Q: What does HSE06 give for HfZrO4 (space group P21)?
A: The calculated least direct gap is 5.85 eV and the calculated band gap with spin-orbit coupling is 5.68 eV.

Q: What does r2SCAN give for tetragonal Ag₂LaBaO₄ (space group #123)?
A: The bulk modulus is 106 GPa.

Q: What does r²SCAN+rVV10 give for C12H9BNF5 (space group P1)?
A: The volume is 10.4 Å³/atom.

Q: What does r2SCAN give for monoclinic PdSe₂?
A: The shear modulus is 31 GPa and the Young's modulus is 79 GPa.

Task: estimate the r²SCAN+rVV10 result for rhombohedral In₄Mg₂Se₃S₅ (space group #160).
Answer: energy of formation -0.99 eV/atom

Task: estimate the r²SCAN, from the optical spectrum result for trigonal Ta₂Ca₃N₄ (space group #164).
Answer: plasma energy of the free electrons 4.62 eV

Task: estimate the r²SCAN+rVV10 result for Cd(IO3)2 (space group P21/c).
Answer: bulk modulus 39 GPa

Q: What does r2SCAN give for hexagonal TaSnS₂ (space group #187)?
A: The volume is 21.0 Å³/atom.
In the lab, TaSnS2 (P63/mmc) shows a volume of 20.49 Å³/atom (diffraction).

Task: estimate the r2SCAN result for CoAl4 (space group Cmmm).
Answer: bulk modulus 118 GPa

Q: What does r2SCAN give for the (101̄) monoclinic TaLuSr₂N₄ surface (space group #13)?
A: The surface energy is 0.67 J/m2.

Q: What does r2SCAN give for antiferroelectric WMgPb₂O₆?
A: The electronic permittivity by r2SCAN is 5.42.

Q: What does PBEsol give for cubic SnAlNb₆ (space group #200)?
A: The shear modulus is 45 GPa and the Young's modulus is 124 GPa.

Task: estimate the PBE0 result for SiO2 (space group C2/c).
Answer: volume 11.4 Å³/atom
Experiment gives SiO2 (P3221) a volume of 12.58 Å³/atom (298 K, diffraction).

Task: estimate the r²SCAN+rVV10 result for hexagonal TaKSe₂ (space group #194) (remark: with spin-orbit coupling).
Answer: energy above competing phases 55 meV/atom

Task: estimate the r²SCAN+U result for ZnNi3O7 (space group R-3).
Answer: energy of formation -0.89 eV/atom

Q: What does r2SCAN give for Gd2Sn2O7 (space group Fd-3m)?
A: The bulk modulus is 185 GPa.
As measured, Gd2Sn2O7 (Fd-3m) has a bulk modulus of 192.8 GPa (powder, ultrasonic resonance).

Task: estimate the r2SCAN result for the (100) cubic Ir₆La₄O₁₉ surface (space group #197).
Answer: surface energy 1.41 J/m2

Q: What does r²SCAN+rVV10 give for Sr3NdO4 (space group P2/c)?
A: The width of the clear window above the lowest plasmon is 2.67 eV, the width of the hyperbolic range of photon energy is 0.00 eV, the chroma C* is 62, the lightness L* is 39, the redness a* is 45 and the yellowness b* is 43.

Task: estimate the HSE06 result for monoclinic Lu₃O₄F (space group #12).
Answer: calculated least direct gap 5.76 eV

Q: What does G0W0@r²SCAN, with spin-orbit coupling where it matters, averaged at 300 K, over all directions give for ZnInGaGeAs4 (space group I-4) (start: r²SCAN, carriers: electrons)?
A: The mean electron mass by G0W0 is 0.05 mₑ.

Task: estimate the HSE06 result for CuAu-ordered AlGaN₂ (temperature: 300, grain: 20).
Answer: lattice thermal conductivity in its best direction at 300 K by the Boltzmann equation in HSE06 161.80 W/(m K), mean lattice thermal conductivity with one isotope of each element at 300 K by the Boltzmann equation in HSE06 158.63 W/(m K), share of the heat-carrying phonons' scattering that is by four-phonon collisions at 300 K by the Boltzmann equation in HSE06 2.1 %, free path beyond which half of the heat is carried at 300 K by the Boltzmann equation in HSE06 341.1 nm, lattice thermal conductivity along a at 300 K by the Boltzmann equation in HSE06 161.80 W/(m K) and lattice thermal conductivity along b at 300 K by the Boltzmann equation in HSE06 161.80 W/(m K)

Q: What does HSE06 give for BaMoO4 (space group I41/amd)?
A: The calculated least direct gap is 5.45 eV.
Experimentally, BaMoO4 (scheelite, I41/a) has an optical gap of 4.47 eV (powder, ball-milled 30 min at 850 rpm, crystallite size 27 nm, UV-Vis absorption).

Task: estimate the G0W0@r²SCAN result for Sn5Sb6 (space group R-3m) (start: r²SCAN).
Answer: lifetime of electrons at 2 eV by G0W0 9.5 fs, inelastic mean free path of electrons at 2 eV by G0W0 8.7 nm, lifetime of holes at 2 eV by G0W0 8.1 fs, inelastic mean free path of holes at 2 eV by G0W0 7.2 nm and inelastic mean free path of electrons at 5 eV by G0W0 2.4 nm

Q: What does perturbation theory (r²SCAN) give for rhombohedral Ca₃BaSe₄ (space group #166) (temperature: 300, bands: hse06, carriers: holes, doping: 19)?
A: The electronic permittivity, as AMSET was given it is 5.1.